Computed values

GeSc3SbSe7 (space group P3m1) | rev-vdW-DF2 | volume: 24.5 Å³/atom
cubic perovskite lead metastannate (space group Pm3̄m, No. 221), at 4 GPa, started as Pm-3m | PBEsol | volume: 13.2 Å³/atom; vs experimental value: PbSnO3 (Fd-3m) at ambient pressure: volume 15.39 Å³/atom (diffraction)
orthorhombic Ti₃MoCN (space group Imm2, No. 44), -3% uniaxial strain along [010] | CHGNet 0.3.0 (machine-learned potential) | volume: 12.5 Å³/atom
orthorhombic SnGeSi₄ (space group Imm2, No. 44), -2.25% biaxial strain in the (001) plane | LDA | volume: 21.6 Å³/atom
monoclinic GaAl₅P₅N (space group Cm, No. 8) | PET-OMat-S (machine-learned potential) | volume: 18.9 Å³/atom
SiC (space group P3m1) | SevenNet-l3i5 (machine-learned potential) | volume: 10.4 Å³/atom; vs experimental value: SiC (R3m): volume 10.33 Å³/atom (diffraction)
trigonal CdZn₃S₄ (space group P3m1, No. 156) | PET-OMat-S+D3(BJ) (machine-learned potential) | volume: 20.8 Å³/atom
clinopyroxene magnesium metagermanate, +1.2% uniaxial strain along [001] | PET-MAD-S 1.6 (machine-learned potential) | volume: 10.9 Å³/atom; vs experimental value: unstrained MgGeO3 (C2/c): volume 10.88 Å³/atom (293 K, diffraction)
face-centered cubic lanthanum | LDA | volume: 35.0 Å³/atom; vs experimental value: volume 37.13 Å³/atom (diffraction)
In2AlGaO6 (space group Imm2) | PBEsol | volume: 15.8 Å³/atom
CdHgTe2 (space group P3m1), -2% biaxial strain in the (0001) plane | TPSS | volume: 35.5 Å³/atom
tetragonal Nb₂SiC (space group P4/mmm, No. 123), +1% biaxial strain in the (001) plane | PBE | volume: 14.4 Å³/atom
zincblende gallium arsenide | PBE | volume: 23.7 Å³/atom; vs experimental value: volume 22.59 Å³/atom (diffraction)
orthorhombic ScTaNb₂Mn₂ (space group Imm2, No. 44), at 10 GPa | revPBE | volume: 15.8 Å³/atom
tetragonal ZrVC₂ (space group P4/mmm, No. 123), -1.5% biaxial strain in the (001) plane | r2SCAN | volume: 10.8 Å³/atom
orthorhombic SnSi₂Ge₃ (space group Imm2, No. 44), -3% uniaxial strain along [010] | PBEsol | volume: 23.1 Å³/atom
FePd (space group R-3m), no spin | PBE | volume: 13.0 Å³/atom
rhombohedral Nb₄CrN₅ (space group R3̄m, No. 166) | LDA | volume: 9.9 Å³/atom
zirconium thallium carbide MAX phase, +3% biaxial strain in the (11-20) plane | PBEsol | volume: 18.8 Å³/atom
tetragonal Re₃MoO₁₂ (space group P4/mmm, No. 123) | PBE | volume: 13.5 Å³/atom
tetragonal InGaN₂ (space group P4̄m2, No. 115) | LDA | volume: 13.0 Å³/atom
Hg4Cr2As3I3 (space group Pm), spins alternating (010) planes | PBEsol | volume: 29.1 Å³/atom
hexagonal NaSrP (space group P6̄2m, No. 189) | PBE | volume: 25.7 Å³/atom
rhombohedral LiAgCl₂ (space group R3̄m, No. 166), -1% uniaxial strain along [0001] | r2SCAN | volume: 19.2 Å³/atom
rocksalt magnesium sulfide | LDA | volume: 17.2 Å³/atom; vs experimental value: volume 17.61 Å³/atom (diffraction)
defect chalcopyrite CdIn2Te4 (space group I-4) | PBE | volume: 37.2 Å³/atom; vs experimental value: volume 34.10 Å³/atom (diffraction)
monoclinic Zn₄S₃Se (space group Pm, No. 6), +0.75% uniaxial strain along [001] | PBEsol | volume: 20.1 Å³/atom
rhombohedral Ge₂SSe (space group R3̄m, No. 166) | PBEsol | volume: 20.3 Å³/atom
vacancy-ordered double perovskite Cs2TeCl6 (space group Fm-3m), -2.4% uniaxial strain along [110] | PBE | volume: 34.3 Å³/atom; vs experimental value: unstrained Cs2TeCl6 (Fm-3m): volume 31.69 Å³/atom (diffraction)
hexagonal La₂YAlO₆ (space group P6̄m2, No. 187) | r2SCAN | volume: 15.2 Å³/atom
zinc-blende InP (space group F-43m) | PW91 | volume: 26.3 Å³/atom; vs experimental value: volume 25.27 Å³/atom (diffraction)
orthorhombic HgB₂CSi (space group Pmn2₁, No. 31) | rev-vdW-DF2 | volume: 13.8 Å³/atom